Computed values

ordered Mg0.25Cd0.25Zn0.5O [I-42m, no. 121]
functional: r2SCAN
second-order elastic constant C11: 160 GPa
second-order elastic constant C12: 123 GPa
second-order elastic constant C13: 120 GPa
second-order elastic constant C33: 144 GPa
second-order elastic constant C44: 55.9 GPa
second-order elastic constant C66: 59.0 GPa

orthorhombic ITl
functional: r2SCAN+rVV10
phonon cutoff frequency: 95 1/cm
highest zone-center longitudinal optical phonon frequency: 95 1/cm
average phonon frequency ⟨ω⟩: 51 1/cm
TD derived from the average phonon frequency: 97 K
widest gap in the phonon density of states: 0 1/cm
vibrational energy at 0 K: 9.4 meV per atom
observed: Debye temperature = 103 K (polycrystal, calorimetric, specific heat at 1.7-20 K)

FNa5Nd4O16Si4 [I-4, no. 82]
functional: r2SCAN
remark: signs depend on the cell's orientation
piezoelectric charge coefficient d14: -0.8 pC/N
piezoelectric charge coefficient d15: -0.6 pC/N
piezoelectric charge coefficient d31: -0.3 pC/N
piezoelectric charge coefficient d36: -7.0 pC/N

Li3(N2H4)(BH4)3 [P21]
functional: r2SCAN
remark: has imaginary modes; without LO-TO splitting
maximum zone-center phonon frequency (no LO-TO splitting): 3490 1/cm

Sn2O3 [R-3]
functional: r2SCAN+rVV10
Δa/a (%) per 1% ΔV/V: 0.05
axial strain εc (%) at a volume strain of 1%: 0.89

NdTiO3 [Pnma], at 600 K
functional: r2SCAN+U
median mean free path of heat carriers: 18 nm
median group velocity vg of the heat carriers: 2.9 km s⁻¹
median τph (heat carriers): 5.4 ps

ordered Mg0.5Hg0.5Te [I-42d, no. 122], holes
functional: r2SCAN + spin-orbit coupling
maximum power factor per unit relaxation time (PF/τ) at 300 K: 6.5 ×10¹⁰ W/(m K² s)
maximum power factor per unit relaxation time (PF/τ) at 600 K: 19 ×10¹⁰ W/(m K² s)
maximum power factor per unit relaxation time (PF/τ) at 900 K: 34 ×10¹⁰ W/(m K² s)

tetragonal BFe3 [I-4, no. 82]
functional: r2SCAN
square root of the per-axis mean-square displacement (MSD) of Fe at 0 K: 0.039 Å
square root of the per-axis mean-square displacement (MSD) of B at 0 K: 0.061 Å